DFT results

PET-MAD-S 1.6 (machine-learned potential) gives Nb$_{4}$Ir$_{3}$Pt in P2/m (under an applied pressure of 5 GPa) a volume per atom of 15.7 Å3/atom.
r2SCAN+rVV10 gives chromium hexafluoride in R$\bar{3}$ ((11$\bar{2}$0) plane strained biaxially by +1.5%) (remark: doubtful: two programs disagree under rev-vdW-DF2) a volume per atom of 11.9 Å3/atom.
HSE06 predicts that RbMgAs in P4/nmm has a volume per atom of 28.8 Å3/atom.
r2SCAN predicts that InScGe$_{2}$O$_{7}$ in C2/m (ordering with C2 symmetry, 67% of pairs unlike) has a volume per atom of 12.8 Å3/atom.
r2SCAN+rVV10 predicts that Ca$_{5}$Ga$_{4}$Sn in P4/mmm has a volume per atom of 24.7 Å3/atom.
When C6H4BCl3N2Se (C2/m) at ambient pressure is measured, the volume is 14.43 Å³/atom (296 K, diffraction). r2SCAN+D3(BJ) gives C$_{6}$H$_{4}$BCl$_{3}$N$_{2}$Se in C2/m (under an applied pressure of 3 GPa) a volume per atom of 12.2 Å3/atom.
r2SCAN gives Ag$_{3}$Au$_{5}$Al$_{6}$ in Amm2 a volume per atom of 16.4 Å3/atom.
HSE06 gives Ta$_{6}$O in C2/m (under an applied pressure of 9 GPa) a volume per atom of 15.8 Å3/atom.
r2SCAN+D3(BJ)-ATM gives Ga$_{6}$AlPSb$_{6}$ in Imm2 a volume per atom of 27.1 Å3/atom.
r2SCAN+D3(BJ) gives Sb$_{2}$PTe$_{3}$ in Cm (uniaxial strain ε = -0.5% along [001]) a volume per atom of 30.1 Å3/atom.
rSCAN predicts that MgCdS2 in P3m1 has a volume per atom of 23.9 Å3/atom.
PBEsol gives Pt$_{2}$Ni$_{3}$TiAl$_{6}$ in Amm2 a volume per atom of 13.4 Å3/atom.
r2SCAN gives LuNbSe4 in C2/c (-1% biaxial strain in the (001) plane) a volume per atom of 23.9 Å3/atom.
r2SCAN gives MnCoB2 in Pmc21 (at 6 GPa) a volume per atom of 7.8 Å3/atom.
r2SCAN gives cesium uranate in I4/mmm ((001) plane strained biaxially by +2.25%) a volume per atom of 21.3 Å3/atom.
PBEsol predicts that Ca$_{2}$HfSe$_{4}$ in P2$_{1}$/m has a volume per atom of 27.0 Å3/atom.
When YBa2Cu3O6 (P4/mmm) is measured, the volume is 14.75 Å³/atom (diffraction). r2SCAN predicts that tetragonal YBa$_{2}$Cu$_{3}$O$_{6}$ in P4/mmm has a volume per atom of 14.7 Å3/atom.
OFR2 predicts that TiIr$_{2}$ in Cmmm has a volume per atom of 14.4 Å3/atom.
LDA gives InGa$_{6}$As$_{6}$Sb in R3m (under an applied pressure of 8 GPa) a volume per atom of 21.4 Å3/atom.
PBEsol gives YAl$_{6}$BN$_{8}$ in P3m1 a volume per atom of 10.7 Å3/atom.
PET-OMAD-S+D3(BJ) (machine-learned potential) gives Cu2HgGeSe2Te2 in Amm2 (+3.6% uniaxial strain along [100]) a volume per atom of 24.6 Å3/atom.
When C5H5NO3S (P21/c) at ambient pressure is measured, the volume is 10.26 Å³/atom (298 K, diffraction). MACE-MPA-0+D3(BJ) (machine-learned potential) gives C5H5NO3S in P21/c (at 6 GPa) a volume per atom of 8.4 Å3/atom.
r2SCAN gives NiIrGe$_{2}$ in P2$_{1}$/c a volume per atom of 14.5 Å3/atom.
Experiment gives In2Si2O7 (C2/m) a volume of 11.89 Å³/atom (300 K, diffraction). PBEsol predicts that In2Si2O7 in P21/m has a volume per atom of 11.8 Å3/atom.